[WC] MgZnHfSnO6 (space group R3): calculated band gap = 3.1 eV
[PBE0@PBE] (010) GeSi5 surface (space group Imm2, #44), 11.6 Å thick hydrogen-passivated film: calculated E_g^dir = 2.187 eV
[MACE-MPA-0 (machine-learned potential)] (001) TiGeSi surface (space group C2/c, #15), 6.5 Å thick layer: surface energy = 1.5 J m-2
[PBE+D3] (11-20) In3Al2As4Sb surface (space group R3m, #160), 4.3 Å thick layer: ionisation energy = 5.2 eV
[DFT-PBEsol] Zn2SeTe (space group P-4m2), Sb substituting for Te, 25% Sb: length of lattice vector a = 4.068 Å, unit-cell edge length c = 6.021 Å, average bond length at the dopant site (4 nearest neighbors) = 2.566 Å, change in average atomic volume = -0.402 %
[DFT-PBE] BiSbTe3, neutral point defect Te(Bi) in a sheet, 35-atom supercell (remark: doubtful): total magnetization of the cell = 0.493 Bohr magnetons, largest local spin magnetic moment μ_spin = 0.069 Bohr magnetons
[DFT-PBE] B2 ScRu: average volume per atom = 17 A^3/atom [expt.: volume 16.43 Å³/atom (diffraction)]
[DFT-r2SCAN] Hf6O (space group P-31c, #163), neutral point defect Vac(O), hafnium-rich, 42 atoms/cell: defect formation enthalpy ΔH_f = 0.1 eV
[DFT-PBE] (10-10) W2MoN3 surface (space group P-62m, #189), 8.6 Å thick layer: avg. NN distance r_NN = 2.128 Å, distance between the top and bottom atomic planes of the slab = 7.085 Å, minimum interatomic distance = 2.079 Å
[DFT-PBE] In2AlP2As (space group P3m1), (11-20) surface, 8.3 Å film: surface energy = 0.6 J m-2
[SCAN] LuGa3 (space group Pm-3m, #221), neutral point defect Ga(i), 32-atom supercell (remark: doubtful): density of states within about 0.4 eV of the Fermi energy = 0.309 states/eV per atom
[RPBE] Hf3Co3Ge2Si (space group P-6, #174): density of states within about 0.4 eV of the Fermi energy = 0.612 states/eV per atom, electron spin polarization in an energy window around E_F = 3.27 %
[HSE06@PBE] Ga3Te2Se (space group C2/m, #12), 2D sheet, 2-layer-thick film: calculated band gap = 1.9 eV [expt.: Ga3Te2Se (alloy, C2/m): band gap 1.78 eV (nanostructure, room-temperature photoluminescence)]
[DFT-PBEsol] Mg5ZnAl4N8 (space group P1, #1): m_e* = 0.26 mₑ
[GFN1-xTB (tight binding)] Si7C (space group P-43m), N substituting for C, 1 in 4: density of states within about 0.4 eV of the Fermi energy = 0.216 states/eV per atom
[r2SCAN+D3(BJ)] Sn4S3Se5 (space group Pm, #6), 2D sheet, 2-layer-thick film: m_h* (harmonic average over directions) = 0.330 mₑ